Simulation summary

## HfTiAl2 [Cmmm]
rMS-RPBEl results
volume: 17.6 Å³ per atom

## InAl3P3As [Pmm2, orthorhombic]
WC results
computed band gap: 1.32 eV

## CdLaCuGa2 [I-4m2]
HSE06 results
remark: doubtful: it includes the strain energy of another functional's geometry
formation energy: -0.48 eV per atom

## Cs2RbAuC4N4 [Cc]
PBEsol results
volume: 23.9 Å³ per atom

## Nb2HfN [P4/nmm, tetragonal], +3% biaxial strain in the (001) plane
PBEsol results
remark: doubtful: the average over energy may be far from the value at the Fermi level itself, and can even change the other way
density of states within about 0.2 eV of the Fermi level: 0.662 states/eV per atom

## Zn3Cd2In2S8 [F222]
PET-OMat-S+D3(BJ) (machine-learned potential) results
lowest optical phonon at the zone centre (negative if imaginary): 39.88 cm⁻¹

## SrAgI2Br [C2]
r2SCAN+D3(BJ) results
volume: 35.6 Å³ per atom

## Cu3N [P6_322, hexagonal]
PBEsol results
remark: without LO-TO splitting
highest zone-center phonon: 523 cm⁻¹
observed: Cu3N (cubic anti-ReO3, Pm-3m): highest zone-centre phonon 629.1 cm⁻¹ (film, FTIR reflectivity and transmissivity)

## Cu2Al3 [P-3m1], on the lattice of Pt2Al3
r2SCAN results
mean distance to the nearest neighbour: 2.546 Å
mean distance from the Cu site to its 11 nearest neighbours: 2.694 Å

## GaLi3P2O8 [C2/m, monoclinic]
LDA results
remark: doubtful: it includes the strain energy of another functional's geometry
formation energy: -2.60 eV per atom

## BaPtGa2 [R-3m]
HSE06 results
computed band gap: 0.00 eV

## ZnTlAlSe3Te [P1]
PET-OMAD-S (machine-learned potential) results
remark: without LO-TO splitting
highest zone-center phonon: 344 cm⁻¹

## Ti3W2Ta4 [P-3m1, trigonal], on the lattice of Ta4W2Mo3
PBEsol results
density of states within about 0.2 eV of the Fermi level: 1.397 states/eV per atom

## WNbB [Cmcm, orthorhombic]
r2SCAN+SOC results
volume: 12.9 Å³ per atom

## PtCaSe6 [P-1, triclinic]
PBEsol results
density: 5.414 g/cm³
mean distance to the nearest neighbour: 2.470 Å
lattice constant a: 5.307 Å
lattice constant b: 5.652 Å
lattice constant c: 7.380 Å
mean distance from the Ca site to its 8 nearest neighbours: 3.078 Å

## InAlSb2 [P-4m2]
HSE06 results
computed smallest direct gap: 1.154 eV

## Rb2Li2CaZnSe4 [C222]
MACE-MPA-0+D3(BJ) (machine-learned potential) results
lowest optical phonon at the zone centre (negative if imaginary): 47.89 cm⁻¹

## TlNaTeBr4Cl2 [C2], on the lattice of KNaTeBr4Cl2
PET-OMAD-S+D3(BJ) (machine-learned potential) results
remark: doubtful: it relaxed to a cell whose proportions differ from the given one's by over 8%; without LO-TO splitting
highest zone-center phonon: 244 cm⁻¹

## ZrNiCuAl [F-43m], -0.75% biaxial strain in the (001) plane
MACE-MPA-0 (machine-learned potential) results
lowest optical phonon at the zone centre (negative if imaginary): 122.3 cm⁻¹

## Ag2Y3Sc [P4/mmm, tetragonal], on the lattice of LaY3Ag2
r2SCAN results
remark: doubtful
Drude plasma energy (along c): 2.106 eV

## ThCr2Si2-type Co2LaP2, at 6 GPa
LDA results
magnetic moment: 0.18 μB per atom
observed: Co2LaP2 (tetragonal, I4/mmm) at ambient pressure: saturation moment per atom 0.156 μB (magnetic measurement)

## chalcopyrite MgSiP2 [I-42d, tetragonal], +2% uniaxial strain along [110], other dimensions held
DD-r2SCANH results
computed smallest direct gap: 2.220 eV
observed: unstrained MgSiP2 (chalcopyrite, I-42d): band gap 2.34 eV (UV-vis-NIR transmittance)

## Sn2Ti2Te3SSe4 [P1, triclinic], +3.6% shear strain between [010] and [001]
HSE06 results
computed band gap: 0.93 eV

## Al3Ba2Si [P-6m2, hexagonal]
PBEsol results
remark: doubtful
resistivity from phonons at 300 K (along c): 641.2 μΩ cm